DFT results

DFT-r2SCAN gives KSr2TaO5 (space group Immm) a volume of 15.8 Å³ per atom. r²SCAN+rVV10 gives N-Nb2O5 (space group #12) a volume of 14.0 Å³ per atom. Measurements on Nb2O5 (C2/c) find a volume of 11.91 Å³/atom (diffraction). DFT-r2SCAN gives Ag2SiSe3 (space group Cc) a volume of 23.9 Å³ per atom. DFT-r2SCAN predicts that Sr2Rh12Si7 (space group #174) has a volume of 15.1 Å³ per atom. DFT-r2SCAN gives MnNi4 (space group Cmmm) a volume of 11.1 Å³ per atom. DFT-HSE06 gives Cu2CdSnTe2Se2 (space group #5) a volume of 27.6 Å³ per atom. DFT-r2SCAN predicts that spinel MgSc2Se4 (space group #227) has a volume of 24.9 Å³ per atom. DFT-r2SCAN predicts that BaIr2B2 (space group I4/mmm) has a volume of 17.8 Å³ per atom. DFT-r2SCAN gives Ti2AlGe3 (space group #59) a volume of 15.9 Å³ per atom. r²SCAN+rVV10 predicts that La2SiP (space group #63) has a volume of 27.1 Å³ per atom. DFT-HSE06 predicts that NaNb3O8 (space group #14) has a volume of 12.2 Å³ per atom. Measurements on NaNb3O8 (Pmmn) find a volume of 14.05 Å³/atom (diffraction). DFT-r2SCAN predicts that CsCl-type RhIn (space group Pm-3m) has a volume of 16.4 Å³ per atom. When it is measured, the volume is 16.32 Å³/atom (diffraction).